{"formula": "ordered Sn0.25Si0.75", "sg": "P3m1, #156", "case": "on the lattice of GeSi3", "xc": "PET-OMat-S (machine-learned potential)", "lowest optical phonon at the zone centre (negative if imaginary) [cm⁻¹]": 36.37}
{"formula": "ScGe2TaO6", "sg": "Pmm2, #25", "xc": "MACE-MPA-0 (machine-learned potential)", "lowest optical phonon at the zone centre (negative if imaginary) [cm⁻¹]": -240.7}
{"formula": "YAlO3", "sg": "R-3c, #167", "case": "+1.5% biaxial strain in the (0001) plane", "experiment": "unstrained YAlO3 (Pnma): refractive index 1.938 (at 589 nm), size of the birefringence 0.017 (single crystal, at 589 nm); unstrained YAlO3 (orthorhombic distorted perovskite (Pbnm), Pnma): electronic permittivity 3.625 (single crystal, along b, 300 K, spectroscopic ellipsometry)", "xc": "DFT-PBE", "lowest optical phonon at the zone centre (negative if imaginary) [cm⁻¹]": 52.58, "mean electronic relative permittivity": 4.252, "long-wavelength refractive index (mean over directions)": 2.062, "birefringence (extraordinary less ordinary index)": -0.056}
{"formula": "WMo2", "sg": "P-3m1, #164", "case": "+2.4% biaxial strain in the (0001) plane", "xc": "EAM (force field)", "lowest optical phonon at the zone centre (negative if imaginary) [cm⁻¹]": 150.1}
{"formula": "rhombohedral GeTe", "case": "at 1.5 GPa", "xc": "DFT (LDA)", "lowest optical phonon at the zone centre (negative if imaginary) [cm⁻¹]": 74.63}
{"formula": "WO3", "sg": "Pm-3m", "case": "-0.75% biaxial strain in the (110) plane", "xc": "DFT-PBEsol", "remark": "doubtful", "lowest optical phonon at the zone centre (negative if imaginary) [cm⁻¹]": -309.1}
{"formula": "ordered Cd0.25Mg0.75O", "sg": "P-4m2, #115", "xc": "MACE-MPA-0 (machine-learned potential)", "lowest optical phonon at the zone centre (negative if imaginary) [cm⁻¹]": 85.33}
{"formula": "Mn2Au", "sg": "I4/mmm, #139", "xc": "DFT-PBEsol", "remark": "not the ground state", "lowest optical phonon at the zone centre (negative if imaginary) [cm⁻¹]": 117.8}
{"formula": "NaTa3O8", "sg": "Pmmn, #59", "xc": "SevenNet-0+D3(BJ) (machine-learned potential)", "lowest optical phonon at the zone centre (negative if imaginary) [cm⁻¹]": 52.53}
{"formula": "RuNbN2", "sg": "P3m1, #156", "xc": "MACE-MPA-0 (machine-learned potential)", "lowest optical phonon at the zone centre (negative if imaginary) [cm⁻¹]": 48.78}
{"formula": "Sc2GaN3", "sg": "P-3m1, #164", "xc": "DFT-PBE", "lowest optical phonon at the zone centre (negative if imaginary) [cm⁻¹]": 108.8}
{"formula": "Hf2WC3", "sg": "I4/mmm, #139", "xc": "DFT-PBEsol", "lowest optical phonon at the zone centre (negative if imaginary) [cm⁻¹]": 129.3}